Relaxed structures from a DFT study of Co on Hf's site in HfZrO4 (Cmmm)

They can include metastable forms and reference structures, such as a clean host or a free molecule. Learned potentials proposed many of the starting structures, and made any amorphous part.

A periodic cell (CoHf11O48Zr12, charge -3, net moment 2 μB), relaxed in HSE06 with forces of up to 0.12 eV/Å left:
72
Lattice="6.855 -6.8707 0 -6.855 -6.8707 0 0 0 -9.7154" pbc="T T T"
O -4.705 -6.872 -9.712
O 2.095 -6.872 -9.714
O 1.348 -3.466 -9.714
Zr -0.001 -10.357 -8.102
O -3.441 -8.987 -8.092
O 3.447 -8.986 -8.093
O -0.001 -8.191 -8.093
Zr -3.492 -6.872 -8.133
Zr 3.504 -6.872 -8.129
O -0.001 -5.553 -8.094
O -3.44 -4.757 -8.092
O 3.446 -4.758 -8.093
Zr -0.001 -3.387 -8.101
O 0 -12.313 -7.951
O 0 -1.432 -7.95
O -1.348 -10.257 -6.461
O 1.35 -10.257 -6.462
Hf -6.851 -6.872 -6.548
O -4.745 -6.872 -6.461
O -2.093 -6.872 -6.474
Hf 0.003 -6.872 -6.487
O 2.095 -6.872 -6.478
O 4.751 -6.872 -6.46
O -1.349 -3.488 -6.461
O 1.351 -3.488 -6.462
Hf -3.428 -3.436 -6.477
Hf 3.428 -3.437 -6.477
O 0.001 -12.393 -4.858
Zr 0.001 -10.333 -4.858
O -3.449 -8.98 -4.858
O 3.45 -8.98 -4.858
O 0 -8.199 -4.858
Zr -3.395 -6.872 -4.856
Zr 3.397 -6.872 -4.86
O 0 -5.545 -4.858
O -3.448 -4.764 -4.859
O 3.45 -4.764 -4.858
Zr 0 -3.411 -4.858
O 0.001 -1.351 -4.858
O -1.349 -10.257 -3.254
O 1.35 -10.257 -3.255
O -4.749 -6.872 -3.255
O 4.748 -6.872 -3.255
O -1.349 -3.488 -3.254
O 1.351 -3.488 -3.255
O -2.094 -6.872 -3.238
Hf -0.001 -6.873 -3.229
O 2.094 -6.872 -3.243
Hf 6.852 -6.871 -3.169
Hf -3.426 -3.437 -3.239
Hf 3.43 -3.437 -3.239
O 0.002 -12.313 -1.764
O 0.002 -1.433 -1.767
Zr 0.003 -10.357 -1.615
O -3.445 -8.986 -1.624
O 3.443 -8.987 -1.624
O 0.003 -8.191 -1.622
Zr -3.502 -6.872 -1.585
Zr 3.494 -6.872 -1.586
O 0.003 -5.553 -1.622
O -3.444 -4.758 -1.623
O 3.442 -4.757 -1.624
Zr 0.002 -3.387 -1.615
O -1.347 -10.278 -0.002
O 1.348 -10.278 0.001
Co -6.855 -6.869 -0.002
O -2.092 -6.872 -0.002
Hf 0.001 -6.873 0
O 4.705 -6.872 -0.004
O -1.347 -3.466 -0.002
Hf -3.427 -3.437 0
Hf 3.429 -3.436 -0.001

A periodic cell (CoHf11O48Zr12, charge +3, net moment 2 μB), relaxed in HSE06 with forces of up to 0.22 eV/Å left:
72
Lattice="6.855 -6.8707 0 -6.855 -6.8707 0 0 0 -9.7154" pbc="T T T"
O -1.328 -10.281 -9.714
Co -6.725 -6.87 -9.71
O 5.043 -6.874 -9.711
O 0.023 -12.519 -8.313
O 0.023 -1.228 -8.304
Zr 0.009 -10.292 -8.12
O -3.433 -8.974 -8.096
O 3.46 -8.954 -8.114
O -0.003 -8.205 -8.098
Zr -3.453 -6.873 -8.076
O -0.003 -5.536 -8.097
O -3.434 -4.771 -8.097
O 3.46 -4.791 -8.115
Zr 0.01 -3.44 -8.121
Zr 3.341 -6.872 -8.026
O -1.315 -10.369 -6.494
O 1.336 -10.353 -6.497
Hf -3.415 -10.314 -6.48
O -4.799 -6.871 -6.485
O -2.131 -6.872 -6.489
Hf -0.041 -6.871 -6.468
O 2.079 -6.872 -6.464
O 4.758 -6.872 -6.496
Hf 6.834 -6.877 -6.496
Hf -3.415 -3.431 -6.48
O -1.316 -3.375 -6.493
O 1.336 -3.392 -6.496
O -0.013 -12.44 -4.856
Zr 0.013 -10.324 -4.858
O -3.397 -8.981 -4.858
O 3.405 -8.972 -4.859
O -0.023 -8.207 -4.859
Zr -3.47 -6.872 -4.858
Zr 3.462 -6.872 -4.858
O -0.024 -5.538 -4.858
O -3.396 -4.763 -4.858
O 3.406 -4.773 -4.859
Zr 0.013 -3.424 -4.858
O -0.013 -1.306 -4.855
O 2.08 -6.872 -3.25
O -1.315 -10.371 -3.221
Hf -3.415 -10.313 -3.238
O 1.337 -10.35 -3.221
O -4.798 -6.871 -3.233
O -2.128 -6.873 -3.23
Hf -0.039 -6.874 -3.247
O 4.757 -6.872 -3.222
Hf 6.836 -6.874 -3.199
Hf -3.415 -3.431 -3.237
O -1.316 -3.374 -3.222
O 1.338 -3.396 -3.222
Zr 3.345 -6.872 -1.689
Zr 0.01 -10.308 -1.594
O -3.433 -8.976 -1.621
O 3.464 -8.953 -1.602
O -0.004 -8.207 -1.617
Zr -3.454 -6.873 -1.646
O -0.004 -5.535 -1.62
O -3.434 -4.769 -1.621
O 3.464 -4.791 -1.602
Zr 0.01 -3.43 -1.595
O 0.022 -12.515 -1.409
O 0.024 -1.232 -1.416
Hf -3.419 -10.302 0
O 1.348 -10.277 -0.001
O -4.916 -6.876 -0.006
O -2.149 -6.871 -0.003
Hf -0.024 -6.867 -0.002
O 2.117 -6.871 -0.001
O -1.329 -3.463 0.001
O 1.348 -3.467 -0.001
Hf -3.419 -3.443 0

A periodic cell (CoHf11O48Zr12, charge +3, net moment 4 μB), relaxed in HSE06 with forces of up to 0.31 eV/Å left:
72
Lattice="6.855 -6.8707 0 -6.855 -6.8707 0 0 0 -9.7154" pbc="T T T"
O -1.332 -10.287 -9.698
O 1.337 -10.283 -9.697
O -5.011 -6.87 -9.703
O -1.332 -3.456 -9.697
O 1.337 -3.462 -9.696
O 0.005 -12.506 -8.342
O 0.006 -1.239 -8.346
Zr 0.002 -10.172 -8.108
O -3.453 -8.955 -8.113
O 3.457 -8.952 -8.114
O -0.002 -8.17 -8.095
O -0.002 -5.58 -8.095
O -3.452 -4.789 -8.112
O 3.458 -4.792 -8.113
Zr 0.002 -3.582 -8.108
Zr -3.331 -6.872 -8.035
Zr 3.326 -6.872 -8.037
O -1.323 -10.356 -6.501
O 1.327 -10.353 -6.5
Hf -3.425 -10.307 -6.479
O -4.802 -6.875 -6.526
O -2.103 -6.873 -6.465
O 2.097 -6.873 -6.461
O 4.805 -6.875 -6.531
Hf -3.424 -3.435 -6.479
O -1.322 -3.386 -6.503
O 1.326 -3.39 -6.502
Hf -0.001 -6.876 -6.43
Hf 0 0 -6.31
O -3.413 -8.975 -4.867
O 3.419 -8.973 -4.866
O -0.004 -8.205 -4.855
Zr -3.5 -6.872 -4.86
Zr 3.504 -6.872 -4.865
O -0.004 -5.538 -4.859
O -3.412 -4.769 -4.868
O 3.418 -4.77 -4.867
O -0.001 -12.432 -4.823
Zr 0.002 -10.307 -4.847
Zr 0.002 -3.436 -4.846
O -0.001 -1.309 -4.82
O -2.109 -6.872 -3.264
O 2.103 -6.872 -3.275
Hf -3.424 -10.308 -3.244
O -1.326 -10.341 -3.226
O 1.331 -10.337 -3.228
O -4.769 -6.87 -3.231
Hf -0.002 -6.87 -3.238
O 4.765 -6.87 -3.226
Hf -3.423 -3.437 -3.244
O -1.325 -3.403 -3.223
O 1.331 -3.408 -3.226
Hf 6.852 -6.868 -3.077
Zr -3.356 -6.872 -1.702
Zr 3.341 -6.871 -1.7
Zr 0.005 -10.353 -1.597
O -3.46 -8.959 -1.607
O 3.462 -8.956 -1.607
O 0.001 -8.207 -1.627
O 0.001 -5.539 -1.623
O -3.458 -4.784 -1.607
O 3.461 -4.787 -1.606
Zr 0.005 -3.391 -1.596
O 0.009 -12.468 -1.472
O 0.009 -1.271 -1.469
Hf -0.006 -6.874 -0.054
Hf -3.425 -10.306 -0.004
Co -6.838 -6.87 -0.032
O -2.133 -6.872 -0.008
O 2.125 -6.872 -0.005
O 4.993 -6.872 -0.002
Hf -3.426 -3.438 -0.004

A periodic cell (CoHf11O48Zr12, charge -1), relaxed in HSE06:
72
Lattice="6.855 -6.8707 0 -6.855 -6.8707 0 0 0 -9.7154" pbc="T T T"
O 0 -12.45 -8.186
O 0.001 -1.294 -8.184
Zr 0.001 -10.368 -8.113
O -3.436 -8.981 -8.094
O 3.438 -8.981 -8.094
O 0.001 -8.212 -8.103
Zr -3.512 -6.871 -8.12
Zr 3.509 -6.872 -8.117
O 0.001 -5.535 -8.104
O -3.436 -4.762 -8.094
O 3.438 -4.763 -8.094
Zr 0.001 -3.366 -8.113
Hf 0.001 -13.738 -6.534
O -1.332 -10.335 -6.483
O 1.334 -10.334 -6.483
O -4.767 -6.872 -6.459
O -2.104 -6.872 -6.499
Hf -0.001 -6.868 -6.497
O 2.107 -6.872 -6.5
O 4.769 -6.872 -6.46
Hf -3.427 -3.437 -6.48
O -1.332 -3.411 -6.482
O 1.334 -3.412 -6.482
Hf 3.428 -3.437 -6.481
O 0.001 -12.417 -4.862
Zr 0.001 -10.329 -4.858
O -3.411 -8.98 -4.858
O 3.412 -8.98 -4.858
O 0.001 -8.205 -4.859
Zr -3.388 -6.872 -4.857
Zr 3.39 -6.872 -4.856
O 0.001 -5.54 -4.858
O -3.41 -4.764 -4.859
O 3.412 -4.764 -4.859
Zr 0.001 -3.412 -4.858
O 0.001 -1.327 -4.856
O -4.768 -6.87 -3.256
O 4.769 -6.87 -3.257
O -1.332 -10.335 -3.234
O 1.334 -10.336 -3.235
O -2.104 -6.872 -3.217
Hf 0.002 -6.874 -3.221
O 2.106 -6.872 -3.218
Hf -3.426 -3.438 -3.236
O -1.333 -3.413 -3.234
O 1.335 -3.412 -3.234
Hf 3.429 -3.438 -3.236
Hf 0.001 -0.004 -3.171
Zr 0 -10.368 -1.603
O -3.436 -8.981 -1.623
O 3.437 -8.981 -1.623
O 0.001 -8.213 -1.614
Zr -3.508 -6.872 -1.597
Zr 3.514 -6.872 -1.593
O 0.001 -5.534 -1.614
O -3.435 -4.763 -1.622
O 3.436 -4.763 -1.622
Zr 0 -3.38 -1.604
O 0 -12.448 -1.53
O 0.001 -1.297 -1.536
O -1.34 -10.291 -0.001
O 1.341 -10.292 0
Co -6.854 -6.869 -0.001
O -4.858 -6.871 -0.001
O -2.135 -6.873 0
Hf 0.001 -6.872 0.001
O 2.137 -6.873 0
O 4.86 -6.871 0
O -1.339 -3.451 -0.001
O 1.341 -3.451 -0.001
Hf -3.427 -3.436 -0.001
Hf 3.428 -3.437 0

A periodic cell (CoHf11O48Zr12, charge -1, net moment 4 μB), relaxed in HSE06 with forces of up to 0.11 eV/Å left:
72
Lattice="6.855 -6.8707 0 -6.855 -6.8707 0 0 0 -9.7154" pbc="T T T"
O 0.001 -12.413 -8.11
Zr 0.001 -10.357 -8.104
O -3.442 -8.979 -8.097
O 3.444 -8.979 -8.097
O 0.001 -8.204 -8.1
Zr -3.488 -6.872 -8.111
Zr 3.487 -6.872 -8.11
O 0.001 -5.541 -8.1
O -3.442 -4.765 -8.097
O 3.444 -4.765 -8.097
Zr 0.001 -3.384 -8.105
O 0.002 -1.331 -8.109
O -1.337 -10.309 -6.478
O 1.338 -10.308 -6.477
O -4.762 -6.872 -6.466
O -2.104 -6.872 -6.492
Hf 0 -6.871 -6.494
O 2.105 -6.872 -6.492
O 4.764 -6.872 -6.467
Hf -3.427 -3.437 -6.478
O -1.336 -3.435 -6.477
O 1.338 -3.436 -6.477
Hf 3.428 -3.437 -6.478
Hf 0.001 0 -6.519
O 0.001 -12.41 -4.859
Zr 0.001 -10.32 -4.858
O -3.419 -8.979 -4.858
O 3.421 -8.979 -4.858
O 0.001 -8.201 -4.858
Zr -3.403 -6.872 -4.858
Zr 3.405 -6.872 -4.858
O 0.001 -5.543 -4.858
O -3.419 -4.765 -4.858
O 3.421 -4.765 -4.858
Zr 0.001 -3.423 -4.858
O 0.001 -1.334 -4.858
O 4.764 -6.872 -3.251
O -1.336 -10.308 -3.239
O 1.338 -10.309 -3.239
O -4.762 -6.872 -3.249
O -2.104 -6.872 -3.224
Hf 0.001 -6.873 -3.223
O 2.106 -6.872 -3.225
Hf -3.427 -3.437 -3.238
O -1.337 -3.436 -3.239
O 1.338 -3.436 -3.239
Hf 3.428 -3.437 -3.238
Hf 0.001 -0.002 -3.193
O 0 -12.412 -1.606
Zr 0 -10.357 -1.611
O -3.442 -8.979 -1.62
O 3.444 -8.98 -1.62
O 0.001 -8.204 -1.617
Zr -3.486 -6.872 -1.605
Zr 3.49 -6.872 -1.604
O 0.001 -5.541 -1.617
O -3.442 -4.765 -1.619
O 3.444 -4.765 -1.619
Zr 0.001 -3.388 -1.612
O 0 -1.333 -1.609
O -1.338 -10.293 0
O 1.34 -10.293 0
O -4.836 -6.872 0
O -2.124 -6.872 0
Hf 0.001 -6.872 0
O 2.126 -6.872 -0.001
O 4.837 -6.872 0
O -1.338 -3.451 0
O 1.34 -3.451 -0.001
Hf -3.427 -3.437 0
Hf 3.428 -3.437 0
Co 0.001 0.001 0

A periodic cell (CoHf11O48Zr12, charge -1, net moment 2 μB), relaxed in HSE06 with forces of up to 0.16 eV/Å left:
72
Lattice="6.855 -6.8707 0 -6.855 -6.8707 0 0 0 -9.7154" pbc="T T T"
O 0 -12.454 -8.192
O 0 -1.289 -8.192
Zr 0.001 -10.359 -8.112
O -3.421 -8.984 -8.092
O 3.423 -8.984 -8.093
O 0.001 -8.216 -8.096
Zr -3.477 -6.872 -8.127
Zr 3.478 -6.872 -8.126
O 0.001 -5.528 -8.096
O -3.422 -4.76 -8.092
O 3.424 -4.76 -8.093
Zr 0.001 -3.383 -8.112
O -1.331 -10.341 -6.484
O 1.333 -10.34 -6.484
O -4.765 -6.872 -6.474
O -2.094 -6.872 -6.476
Hf 0.001 -6.872 -6.488
O 2.096 -6.872 -6.476
O 4.767 -6.872 -6.474
Hf -3.426 -3.436 -6.48
O -1.331 -3.404 -6.484
O 1.333 -3.404 -6.484
Hf 3.428 -3.437 -6.48
Hf 0.001 -0.001 -6.54
O 0.001 -12.422 -4.859
Zr 0.001 -10.334 -4.858
O -3.413 -8.981 -4.858
O 3.414 -8.981 -4.858
O 0 -8.212 -4.858
Zr -3.407 -6.872 -4.859
Zr 3.408 -6.872 -4.858
O 0.001 -5.532 -4.858
O -3.413 -4.764 -4.858
O 3.414 -4.763 -4.858
Zr 0.001 -3.409 -4.859
O 0.001 -1.321 -4.858
O -1.331 -10.34 -3.233
O 1.333 -10.341 -3.233
O -4.765 -6.872 -3.242
O -2.095 -6.872 -3.24
Hf 0.001 -6.872 -3.229
O 2.096 -6.872 -3.24
O 4.767 -6.872 -3.242
Hf -3.427 -3.437 -3.236
O -1.331 -3.405 -3.232
O 1.332 -3.404 -3.232
Hf 3.428 -3.437 -3.236
Hf 0.001 -0.001 -3.174
Zr 0 -10.359 -1.604
O -3.422 -8.984 -1.624
O 3.423 -8.984 -1.624
O 0.001 -8.216 -1.62
Zr -3.477 -6.872 -1.588
Zr 3.479 -6.872 -1.589
O 0.001 -5.528 -1.62
O -3.422 -4.76 -1.623
O 3.423 -4.76 -1.623
Zr 0.001 -3.385 -1.604
O 0.001 -12.454 -1.524
O 0.001 -1.29 -1.525
O -1.338 -10.295 0
O 1.34 -10.295 0
O -4.737 -6.872 0
O -2.091 -6.872 0
Hf 0.001 -6.872 0
O 2.093 -6.872 0
O 4.738 -6.872 0
Hf -3.427 -3.437 0
O -1.338 -3.449 -0.001
O 1.34 -3.449 0
Hf 3.428 -3.437 0
Co 0 -0.001 0

A periodic cell (CoHf11O48Zr12, charge -1, net moment 4 μB), relaxed in HSE06 with forces of up to 0.24 eV/Å left:
72
Lattice="6.855 -6.8707 0 -6.855 -6.8707 0 0 0 -9.7154" pbc="T T T"
O 0.001 -12.429 -8.132
Zr 0.001 -10.356 -8.109
O -3.428 -8.982 -8.093
O 3.43 -8.981 -8.094
O 0.001 -8.211 -8.097
Zr -3.48 -6.872 -8.123
Zr 3.481 -6.872 -8.122
O 0.001 -5.534 -8.097
O -3.428 -4.763 -8.093
O 3.43 -4.762 -8.094
Zr 0.001 -3.388 -8.109
O 0.001 -1.315 -8.132
O -1.333 -10.323 -6.479
O 1.335 -10.322 -6.479
O -4.761 -6.872 -6.47
O -2.097 -6.872 -6.483
Hf 0.001 -6.872 -6.49
O 2.098 -6.872 -6.482
O 4.763 -6.872 -6.47
Hf -3.427 -3.436 -6.48
O -1.333 -3.421 -6.48
O 1.335 -3.422 -6.48
Hf 3.428 -3.437 -6.48
Hf 0.001 -0.001 -6.523
O 0.001 -12.416 -4.858
Zr 0.001 -10.324 -4.858
O -3.415 -8.98 -4.858
O 3.417 -8.98 -4.858
O 0.001 -8.206 -4.858
Zr -3.4 -6.872 -4.859
Zr 3.402 -6.872 -4.858
O 0.001 -5.538 -4.858
O -3.415 -4.764 -4.858
O 3.417 -4.764 -4.858
Zr 0.001 -3.42 -4.859
O 0.001 -1.328 -4.858
O -1.333 -10.322 -3.237
O 1.335 -10.323 -3.236
O -4.761 -6.872 -3.246
O -2.097 -6.872 -3.233
Hf 0.001 -6.872 -3.226
O 2.098 -6.872 -3.234
O 4.763 -6.872 -3.247
Hf -3.427 -3.436 -3.237
O -1.333 -3.422 -3.237
O 1.334 -3.421 -3.237
Hf 3.428 -3.437 -3.236
Hf 0.001 -0.002 -3.192
O 0 -12.429 -1.584
Zr 0.001 -10.356 -1.607
O -3.428 -8.982 -1.623
O 3.43 -8.982 -1.622
O 0.001 -8.21 -1.619
Zr -3.48 -6.872 -1.592
Zr 3.482 -6.872 -1.594
O 0.001 -5.534 -1.619
O -3.428 -4.762 -1.623
O 3.43 -4.763 -1.622
Zr 0.001 -3.388 -1.606
O 0 -1.315 -1.584
O -1.339 -10.296 0
O 1.341 -10.296 -0.001
O -4.776 -6.872 0
O -2.102 -6.872 0
Hf 0.001 -6.872 0
O 2.105 -6.872 -0.001
O 4.777 -6.872 0
Hf -3.427 -3.437 0
O -1.34 -3.448 0
O 1.341 -3.448 0
Hf 3.428 -3.436 0
Co 0 -0.001 0

A periodic cell (CoHf11O48Zr12, charge +1, net moment 4 μB), relaxed in HSE06 with forces of up to 0.24 eV/Å left:
72
Lattice="6.855 -6.8707 0 -6.855 -6.8707 0 0 0 -9.7154" pbc="T T T"
O -1.327 -10.31 -9.693
O 1.328 -10.309 -9.693
O -4.746 -6.859 -9.708
O 4.748 -6.858 -9.709
O 0 -1.195 -8.364
O 0 -12.479 -8.323
Zr 0 -10.148 -8.099
O -3.4 -8.979 -8.097
O 3.401 -8.979 -8.097
O 0.001 -8.157 -8.098
Zr -3.445 -6.871 -8.126
Zr 3.448 -6.871 -8.126
O 0 -5.517 -8.088
O -3.404 -4.761 -8.089
O 3.406 -4.761 -8.089
Zr 0.001 -3.466 -8.127
O -1.317 -10.365 -6.498
O 1.318 -10.365 -6.499
Hf -3.429 -10.303 -6.483
O -4.801 -6.869 -6.507
O -2.089 -6.866 -6.468
O 2.091 -6.866 -6.468
O 4.803 -6.869 -6.507
Hf 0.001 -6.849 -6.45
Hf -3.425 -3.432 -6.484
O -1.316 -3.349 -6.499
O 1.317 -3.35 -6.499
Hf 0.001 -0.077 -6.379
O 0.001 -12.46 -4.86
O -3.405 -8.976 -4.86
O 3.406 -8.976 -4.86
O 0.001 -8.228 -4.868
Zr -3.406 -6.867 -4.854
Zr 3.408 -6.867 -4.855
O -3.409 -4.762 -4.865
O 3.411 -4.762 -4.865
Zr 0.001 -3.451 -4.854
Zr 0.001 -10.345 -4.85
O 0.001 -5.535 -4.849
O 0 -1.329 -4.818
O -1.315 -10.384 -3.215
O 1.316 -10.385 -3.214
O -4.78 -6.862 -3.234
O -2.092 -6.88 -3.25
Hf 0.001 -6.906 -3.242
O 2.094 -6.88 -3.25
O 4.782 -6.862 -3.234
Hf -3.427 -3.436 -3.235
O -1.326 -3.395 -3.236
O 1.327 -3.394 -3.236
Hf 3.429 -3.436 -3.235
Hf 0.001 -0.013 -3.147
Zr 0 -10.304 -1.584
O -3.409 -8.983 -1.621
O 3.411 -8.983 -1.621
O 0.001 -8.225 -1.607
Zr -3.467 -6.872 -1.599
Zr 3.468 -6.871 -1.599
O 0.001 -5.537 -1.643
O -3.415 -4.763 -1.624
O 3.417 -4.762 -1.625
Zr 0.001 -3.435 -1.613
O 0.003 -1.292 -1.497
O 0.002 -12.548 -1.397
O -2.082 -6.863 -0.006
O 2.084 -6.863 -0.006
Hf 0.001 -6.821 -0.027
O -1.332 -3.455 -0.002
O 1.333 -3.456 -0.002
Hf -3.422 -3.441 -0.002
Hf 3.423 -3.441 -0.001
Co 0.002 -0.051 -0.016

A periodic cell (CoHf11O48Zr12, net moment 3 μB), relaxed in HSE06 with forces of up to 0.16 eV/Å left:
72
Lattice="6.855 -6.8707 0 -6.855 -6.8707 0 0 0 -9.7154" pbc="T T T"
O 0 -12.49 -8.249
O 0 -1.254 -8.25
Zr 0.001 -10.323 -8.119
O -3.419 -8.981 -8.094
O 3.421 -8.981 -8.094
O 0.001 -8.214 -8.096
Zr -3.465 -6.872 -8.112
Zr 3.467 -6.872 -8.111
O 0.001 -5.53 -8.096
O -3.419 -4.763 -8.094
O 3.421 -4.763 -8.094
Zr 0.001 -3.421 -8.119
O -1.325 -10.361 -6.492
O 1.326 -10.36 -6.492
O -4.776 -6.872 -6.479
O -2.093 -6.872 -6.475
Hf 0.001 -6.872 -6.476
O 2.095 -6.872 -6.475
O 4.778 -6.872 -6.478
Hf -3.426 -3.436 -6.482
O -1.324 -3.383 -6.492
O 1.326 -3.384 -6.492
Hf 3.428 -3.437 -6.481
Hf 0.001 -0.001 -6.514
O 0.001 -12.43 -4.858
Zr 0.001 -10.329 -4.858
O -3.407 -8.98 -4.858
O 3.408 -8.98 -4.858
O 0.001 -8.216 -4.858
Zr -3.407 -6.872 -4.858
Zr 3.409 -6.872 -4.859
O 0.001 -5.528 -4.858
O -3.407 -4.764 -4.858
O 3.408 -4.764 -4.858
Zr 0.001 -3.415 -4.858
O 0.001 -1.314 -4.858
O -1.324 -10.361 -3.224
O 1.326 -10.361 -3.224
O -4.776 -6.872 -3.238
O -2.093 -6.872 -3.241
Hf 0.001 -6.872 -3.24
O 2.095 -6.872 -3.241
O 4.777 -6.872 -3.238
Hf -3.427 -3.437 -3.235
O -1.324 -3.384 -3.224
O 1.326 -3.383 -3.224
Hf 3.428 -3.437 -3.235
Hf 0.001 -0.002 -3.202
Zr 0 -10.324 -1.597
O -3.419 -8.981 -1.622
O 3.421 -8.981 -1.622
O 0.001 -8.214 -1.62
Zr -3.465 -6.872 -1.604
Zr 3.466 -6.872 -1.605
O 0.001 -5.53 -1.62
O -3.419 -4.763 -1.622
O 3.421 -4.763 -1.622
Zr 0.001 -3.42 -1.597
O 0.002 -12.49 -1.466
O 0.001 -1.254 -1.467
O -1.337 -10.295 0
O 1.338 -10.295 0
O -4.769 -6.872 0
O -2.1 -6.872 0
Hf 0.001 -6.872 0
O 2.102 -6.872 0
O 4.77 -6.872 -0.001
Hf -3.426 -3.437 0
O -1.337 -3.449 0
O 1.338 -3.449 0
Hf 3.428 -3.437 0
Co 0.001 -0.001 0

A periodic cell (CoHf11O48Zr12, net moment 5 μB), relaxed in HSE06 with forces of up to 0.16 eV/Å left:
72
Lattice="6.855 -6.8707 0 -6.855 -6.8707 0 0 0 -9.7154" pbc="T T T"
O 0.001 -12.465 -8.221
O 0.001 -1.279 -8.221
Zr 0.001 -10.325 -8.111
O -3.428 -8.979 -8.095
O 3.43 -8.979 -8.095
O 0.001 -8.211 -8.097
Zr -3.47 -6.872 -8.116
Zr 3.472 -6.872 -8.116
O 0.001 -5.533 -8.098
O -3.428 -4.765 -8.095
O 3.43 -4.765 -8.095
Zr 0.001 -3.42 -8.11
O -1.328 -10.344 -6.485
O 1.33 -10.343 -6.485
O -4.772 -6.872 -6.479
O -2.1 -6.872 -6.484
Hf 0.001 -6.872 -6.483
O 2.102 -6.872 -6.484
O 4.774 -6.872 -6.479
Hf -3.427 -3.437 -6.481
O -1.328 -3.4 -6.485
O 1.33 -3.401 -6.485
Hf 3.428 -3.437 -6.481
Hf 0.001 -0.001 -6.518
O 0.001 -12.432 -4.858
Zr 0.001 -10.323 -4.858
O -3.413 -8.979 -4.858
O 3.414 -8.979 -4.858
O 0.001 -8.208 -4.858
Zr -3.407 -6.872 -4.858
Zr 3.408 -6.872 -4.858
O 0.001 -5.536 -4.858
O -3.413 -4.765 -4.858
O 3.414 -4.765 -4.858
Zr 0.001 -3.421 -4.858
O 0.001 -1.312 -4.858
O -1.328 -10.343 -3.231
O 1.33 -10.344 -3.231
O -4.772 -6.872 -3.237
O -2.1 -6.872 -3.232
Hf 0.001 -6.872 -3.233
O 2.101 -6.872 -3.232
O 4.774 -6.872 -3.237
Hf -3.427 -3.437 -3.235
O -1.329 -3.401 -3.231
O 1.33 -3.4 -3.231
Hf 3.428 -3.437 -3.235
Hf 0.001 -0.001 -3.199
Zr 0.001 -10.325 -1.606
O -3.428 -8.979 -1.621
O 3.43 -8.979 -1.621
O 0.001 -8.211 -1.619
Zr -3.47 -6.872 -1.6
Zr 3.472 -6.872 -1.6
O 0.001 -5.533 -1.618
O -3.428 -4.765 -1.621
O 3.43 -4.765 -1.621
Zr 0.001 -3.419 -1.606
O 0.001 -12.465 -1.495
O 0.001 -1.279 -1.495
O -1.335 -10.291 -0.001
O 1.336 -10.291 0
O -4.81 -6.872 -0.001
O -2.107 -6.872 0
Hf 0.001 -6.872 0
O 2.109 -6.872 0
O 4.811 -6.872 0
O -1.334 -3.453 0
O 1.336 -3.453 0
Hf -3.427 -3.437 0
Hf 3.428 -3.437 -0.001
Co 0.001 -0.002 0

A periodic cell (CoHf11O48Zr12, charge +2, net moment 1 μB), relaxed in HSE06 with forces of up to 0.25 eV/Å left:
72
Lattice="6.855 -6.8707 0 -6.855 -6.8707 0 0 0 -9.7154" pbc="T T T"
O -1.335 -10.327 -9.678
O -2.17 -6.857 -9.708
O -5.426 -6.355 -9.188
O 0.383 -12.627 -8.451
O -0.15 -1.3 -8.237
Zr 0.03 -10.143 -8.125
O 3.415 -8.973 -8.102
O -3.469 -8.939 -8.126
O 0 -8.164 -8.107
Zr 3.435 -6.872 -8.101
O -0.02 -5.539 -8.098
O -3.416 -4.769 -8.092
O 3.413 -4.764 -8.102
Zr -0.022 -3.4 -8.124
Zr -3.337 -6.851 -8.003
O -1.322 -10.384 -6.54
O 1.324 -10.364 -6.512
Hf 3.429 -10.298 -6.477
O -4.776 -6.895 -6.48
O -2.093 -6.861 -6.465
O 2.123 -6.869 -6.489
Hf 0.05 -6.831 -6.459
O 4.806 -6.82 -6.505
O -1.333 -3.408 -6.467
O 1.315 -3.381 -6.494
Hf 3.415 -3.432 -6.492
Hf 0.001 -0.188 -6.435
O 0.024 -12.483 -4.874
Zr -0.011 -10.376 -4.878
O -3.409 -8.964 -4.873
O 3.407 -8.968 -4.862
O 0.029 -8.235 -4.894
Zr -3.506 -6.864 -4.877
Zr 3.476 -6.859 -4.869
O -3.429 -4.77 -4.857
O 3.399 -4.753 -4.863
O 0.04 -5.564 -4.842
Zr -0.005 -3.482 -4.846
O 0.017 -1.357 -4.831
O -1.339 -10.34 -3.251
Hf 0.095 -6.965 -3.255
O -2.042 -6.881 -3.313
O 4.797 -6.896 -3.254
Hf 0.022 -13.716 -3.16
O 1.307 -10.367 -3.227
Hf -3.438 -10.289 -3.247
Hf 3.409 -10.292 -3.241
O -4.732 -6.876 -3.194
O 2.141 -6.883 -3.24
O -1.34 -3.413 -3.229
O 1.323 -3.392 -3.22
Zr -3.207 -6.859 -1.773
O -0.02 -5.563 -1.657
Zr -0.033 -10.381 -1.603
O 3.442 -8.973 -1.62
O -3.451 -8.93 -1.596
O -0.045 -8.216 -1.603
Zr 3.479 -6.861 -1.64
O -3.455 -4.796 -1.617
O 3.438 -4.754 -1.636
Zr -0.011 -3.453 -1.608
O -0.117 -12.508 -1.512
O 0.015 -1.272 -1.431
Co 6.636 -6.969 -0.067
O 1.328 -10.268 -0.02
Hf 3.424 -10.308 -0.007
O 2.118 -6.857 -0.021
O 4.84 -6.857 -0.001
Hf 0.032 -6.814 -0.028
O -1.349 -3.489 -0.022
O 1.324 -3.474 -0.006
Hf 3.415 -3.443 -0.004
